Computed values

Au1 La1 Si1 [I41md] by PBE => V/N 23 A^3/atom
C54 TiSi2 [Fddd], +2% uniaxial strain along [001] by PBE => V/N 14 A^3/atom [expt.: unstrained TiSi2 (Fddd): volume 14.14 Å³/atom (diffraction)]
Fe1 Mn1 Ni1 Pt1 [Pmmm], (010) in-plane biaxial strain of +2.4% by SevenNet-l3i5 (machine-learned potential) => V/N 13 A^3/atom
O6 Pb2 Ta1 Zr1 [P4/mmm], (001) in-plane biaxial strain of -2.25% by r²SCAN => V/N 14 A^3/atom
Ag1 Br2 Cu1 [P-4m2] by SevenNet-0+D3(BJ) (machine-learned potential) => V/N 26 A^3/atom
Ge2 Mg1 Sb4 Sn1 [Cm] by PBE => V/N 28 A^3/atom
copper cobalt sulfide [Fd-3m] by MACE-MPA-0 (machine-learned potential) => V/N 15 A^3/atom [expt.: volume 15.14 Å³/atom (diffraction)]
SrCaIrO4 [I4mm] by MACE-MPA-0 (machine-learned potential) => V/N 14 A^3/atom
Pt3 S1 Se7 Ti1 [P3m1] by PBE+D3(BJ) => V/N 20 A^3/atom
C40 chromium disilicide, under uniaxial strain of -1.2% in the [0001] direction by rSCAN => V/N 12 A^3/atom [expt.: unstrained CrSi2 (P6422): volume 12.02 Å³/atom (diffraction)]
TaZrC2 [P4/nmm] by PBEsol => V/N 12 A^3/atom
rhombohedral bismuth ferrite by PBE => V/N 13 A^3/atom [expt.: volume 12.46 Å³/atom (298 K, diffraction)]
Ag1 Bi1 Sr1 [P63/mmc] by PET-MAD-S 1.6 (machine-learned potential) => V/N 30 A^3/atom [expt.: volume 29.10 Å³/atom (diffraction)]
Nb4 Se8 V1 [P63/mmc], at a pressure of 8 GPa by r²SCAN => V/N 19 A^3/atom
Cu2ZnHfSe4 [I-4] by PBEsol => V/N 22 A^3/atom
Li4CuF5 [R-3m] by PBE => V/N 9 A^3/atom